Simulation summary

Within optB88-vdW, monoclinic Ba2Ta3O8 (C2/m) is found to have an electronic density of states near the Fermi level (within about 0.4 eV) of 0.285 states/eV per atom. trigonal Ta2W3Co4 (P-3m1) (on the lattice of Ta2W3Mo4) was studied in BEEF-vdW, where its electronic density of states near the Fermi level (within about 0.2 eV) equals 0.761 states/eV per atom, its spin polarisation in the vicinity of the Fermi level equals 11.07 % and its max. atomic spin moment m_s equals 1.616 μ_B. Within HSE06, rhombohedral Rb2CaSe2O8 (R-3m) (-1.5% biaxial strain in the (0001) plane) is found to have a strain component in the direction normal to (0001) of 0.960 %. Within LDA, triclinic Cd2ZnC10N4O8H14Cl4 (P-1) is found to have a formation energy of -0.8 eV atom⁻¹. Within r²SCAN, rhombohedral Ga5N3As2 (R3m) (remark: doubtful: it includes the strain energy of another functional's geometry) is found to have a formation energy of -0.2 eV atom⁻¹. Within BEEF-vdW, monoclinic Sn4Si9C (Cm) (+1.6% uniaxial strain along [001], other dimensions held) is found to have an E(ε) − E(0) of 2.551 meV atom⁻¹ and a uniaxial stress σ (positive in tension) of 2.326 GPa. Within HSE06, trigonal Pb3ZnTaNbO9 (P3m1) is found to have a density ρ of 9.060 g/cm³, an average nearest-neighbor distance of 2.052 angstrom, an a of 5.725 angstrom, a unit-cell edge length c of 7.134 angstrom and a mean bond length between the Pb site and its 12 nearest neighbours of 2.901 angstrom. LaZnSi (P-6m2) was studied in WC, where its formation energy equals -0.7 eV atom⁻¹. Within PET-OMat-S (machine-learned potential), trigonal HfTa6Nb2 (P-3m1) is found to have a G_VRH of 31.33 GPa, a VRH Young's modulus of 88.35 GPa, a C11 of 204.0 GPa, a C12 of 147.7 GPa, a C13 of 142.2 GPa and a C33 of 201.8 GPa. Within PBEsol, hexagonal HgCoS2 (P6_3/mmc) (on the lattice of AuCoS2) is found to have an electronic density of states near the Fermi level (within about 0.2 eV) of 0.447 states/eV per atom. monoclinic TiZr2S5Se (Cm) was studied in r²SCAN+rVV10, where its optical transition energy (median) equals 3.189 eV. monoclinic HfSn2NbS8 (C2/m) was studied in rMS-RPBEl, where its average volume per atom equals 24 Å³/atom. monoclinic ordered Hf0.25Zr0.75O2 (C2/m) (on the lattice of HfTi3O8) was studied in PBEsol (remark: doubtful: a control may not isolate what it is meant to, or may not be quite as described), where its calculated band gap equals 3.9 eV. tetragonal ordered GaP0.875Sb0.125 (I-42m) (-0.8% biaxial strain in the (001) plane) was studied in r²SCAN, where its average volume per atom equals 21 Å³/atom. Within ωB97X, Föppl-structure lithium peroxide is found to have an average volume per atom of 8 Å³/atom. When it is measured, the volume is 8.37 Å³/atom (diffraction). orthorhombic BaSrMg5Hg5 (Pmmm) (on the lattice of BaSrMg5Ag5) was studied in r²SCAN, where its electronic density of states near the Fermi level (within about 0.4 eV) equals 0.459 states/eV per atom.